First-principles data

InGaN2 [P3m1] was studied in PBEsol, where its V/N equals 13.3 A^3/atom.
O$_{6}$Sr$_{2}$TiZr [Amm2, orthorhombic] was studied in MACE-MPA-0 (machine-learned potential), where its lowest zone-center optical phonon frequency (negative if imaginary) equals -234.3 cm^-1.
Within rigid-ion Morse (force field), Sn2SiGeO8 [Immm] is found to have a shear modulus (VRH average) of 129.4 GPa, an E$_{VRH}$ of 331.9 GPa, a Hill-averaged Poisson ratio of 0.282, a longitudinal sound speed in the polycrystalline material of 8.273 km/s, an aggregate shear-wave velocity V$_{S}$ of 4.560 km/s and a Debye temperature from elastic wave velocities of 694.0 K.
Within HSEsol, HfPtSe$_{4}$ [C2/m, monoclinic] (ε$_{biax}$ = +2% in the (100) plane, all other strains zero) is found to have a calculated E$_{g}$ of 0.61 eV.
Within r2SCAN+D3(BJ), HfSSe [R3m, rhombohedral] is found to have a V/N of 23.5 A^3/atom.
CO$_{8}$Si$_{2}$Ti [C2, monoclinic] was studied in PBE (remark: doubtful), where its electron band mass equals 4.99 mₑ.
CoIr [R$\bar{3}$m, rhombohedral] (-2.4% axial strain in the [0001] direction) was studied in PBEsol, where its average strain perpendicular to the loading direction equals 0.468 %.
Al$_{2}$Mn$_{2}$PbSn [P4mm, tetragonal] (at the lattice parameters of Mn$_{2}$Al$_{2}$PbGe) was studied in LDA, where its mean nearest-neighbour (NN) spacing equals 2.521 Å and its average nearest-neighbor distance at the 9-coordinate Sn site equals 2.741 Å.
YInAlN3 [P3m1] was studied in PBE, where its V/N equals 12.1 A^3/atom.
A free-standing 2D crystal of bismuth selenide (Bi$_{2}$Se$_{3}$) was studied in HSE06, where its calculated E$_{g}$ equals 1.43 eV.
C$_{4}$PdPtRb$_{4}$ [P$\bar{3}$m1, trigonal] (+3% (0001) biaxial strain) was studied in revPBE, where its lowest zone-center optical phonon frequency (negative if imaginary) equals 33.40 cm^-1.
La$_{2}$MoSbSe$_{2}$ [P$\bar{4}$m2, tetragonal] was studied in LDA, where its V/N equals 25.1 A^3/atom.
silicon pyrophosphate (SiP$_{2}$O$_{7}$) [P6$_{3}$/m, hexagonal] (starting from the P63/m structure) was studied in PBE+D3(BJ), where its V/N equals 11.6 A^3/atom. Experiment gives SiP2O7 (P21/c) a volume of 10.88 Å³/atom (diffraction).
Within PBE+D3(BJ), tungsten disulfide (WS$_{2}$) [P6$_{3}$/mmc, hexagonal] (-2% (0001) biaxial strain) is found to have a strain component in the direction normal to (0001) of 0.668 %.
Within PBE, C$_{4}$Si$_{3}$Ta [P3m1, trigonal] is found to have a ρ$_{calc}$ of 5.658 g/cm3, a mean nearest-neighbour (NN) spacing of 1.931 Å, a cell parameter a of 3.154 Å, a c-axis lattice parameter of 10.67 Å and an average nearest-neighbor distance at the 4-coordinate Ta site of 2.079 Å.
Within r2SCAN, In$_{2}$Pd$_{9}$Sn [P$\bar{3}$m1, trigonal] is found to have a formation energy from the elements of -0.48 eV/atom.
InNi3 [I4/mmm] was studied in PBEsol (remark: doubtful), where its electronic DOS in a window of about ±0.2 eV centered on the Fermi energy equals 1.068 states/eV per atom.
orthorhombic perovskite barium titanate (at 2.5 GPa) was studied in LDA, where its mean high-frequency relative permittivity equals 6.306 and its mean long-wavelength refractive index equals 2.511. In experiments on BaTiO3 (orthorhombic, Amm2) at ambient pressure, the refractive index is 2.395 (at 589 nm, least principal value). In experiments on BaTiO3 (tetragonal perovskite, P4mm) at ambient pressure, the electronic permittivity is 5.3 (single crystal, ellipsometry).
AsCaFZn [P$\bar{6}$m2, hexagonal] (at 6 GPa) was studied in LDA, where its V/N equals 21.4 A^3/atom.
Within r2SCAN, Pb$_{4}$SSe$_{3}$ [P4/mmm, tetragonal] (-4.5% axial strain in the [001] direction) is found to have a lowest zone-center optical phonon frequency (negative if imaginary) of -43.41 cm^-1.
Within PBE, GeO$_{7}$Sc$_{2}$Si [Cm, monoclinic] is found to have a cell parameter a of 6.569 Å, a cell length b of 8.702 Å, a c-axis lattice parameter of 4.863 Å, a ρ$_{calc}$ of 3.707 g/cm3, a mean nearest-neighbour (NN) spacing of 1.764 Å and a lattice angle β of the conventional cell of 102.8 °.
CMoV [I$\bar{4}$m2, tetragonal] was studied in PET-OMat-S (machine-learned potential), where its C$_{44}$ equals 96.59 GPa.
Within LDA, In2GaAlSbAs3 [Cm] is found to have a V/N of 26.3 A^3/atom.
SSe$_{2}$TeZn$_{4}$ [P3m1, trigonal] (-1% (0001) biaxial strain) was studied in PET-OMAD-S (machine-learned potential), where its E$_{strained}$ − E$_{unstrained}$ equals 1.794 meV/atom and its half-trace of the in-plane stress tensor (compression negative) equals -1.272 GPa.
Fe$_{4}$MnNi$_{3}$Pt$_{2}$ [Pm, monoclinic] was studied in PET-OMat-S (machine-learned potential), where its formation energy from the elements equals -0.12 eV/atom.
orthorhombic tridymite (silica) [C222$_{1}$, orthorhombic] was studied in LDA, where its V/N equals 12.8 A^3/atom. When SiO2 (C2221) is measured, the volume is 15.08 Å³/atom (diffraction).
Within r2SCAN, MoSeTe [P$\bar{6}$m2, hexagonal] (remark: doubtful) is found to have a hole effective mass (harmonic mean over directions) of 0.920 mₑ.
I$_{2}$NbSe$_{16}$Ta$_{3}$ [F222, orthorhombic] (uniaxial [001] strain of +2%, laterally clamped) was studied in PET-OMat-S+D3(BJ) (machine-learned potential), where its E$_{strained}$ − E$_{unstrained}$ equals 1.693 meV/atom and its tension-positive uniaxial stress equals 1.002 GPa.
Within PBE, Al4P2AsSb [Cm] (-3% uniaxial strain along [010]) is found to have an electron band mass of 0.34 mₑ.
alpha-Ga$_{4}$GeO$_{8}$ was studied in rSCAN (remark: doubtful: it includes the strain energy of another functional's geometry), where its formation energy from the elements equals -2.07 eV/atom.
Mg$_{5}$O$_{7}$Zn$_{2}$ [C2/m, monoclinic] was studied in PBEsol, where its cell parameter a equals 9.461 Å, its cell length b equals 4.226 Å, its c-axis lattice parameter equals 6.687 Å, its ρ$_{calc}$ equals 4.570 g/cm3, its mean nearest-neighbour (NN) spacing equals 2.099 Å and its lattice angle β of the conventional cell equals 98.04 °.
A free-standing 2D crystal of vanadium diselenide (VSe$_{2}$) (uniaxially strained by +1% along a shortest lattice vector) was studied in optB88-vdW (remark: not the ground state; doubtful), where its magnetic moment equals 0.14 μB/atom.